First-principles data

LDA predicts that monoclinic Ga4InAlSe3S3 (#8) has an atomic volume of 23.0 Å³/atom. r2SCAN predicts that orthorhombic ZnCdGeS4 (#74) has an atomic volume of 20.3 Å³/atom. PBEsol gives monoclinic Mg8S6TeSe (#6) an atomic volume of 24.1 Å³/atom. WC gives Pd an atomic volume of 14.7 Å³/atom. In experiments on it, the volume is 14.75 Å³/atom (diffraction).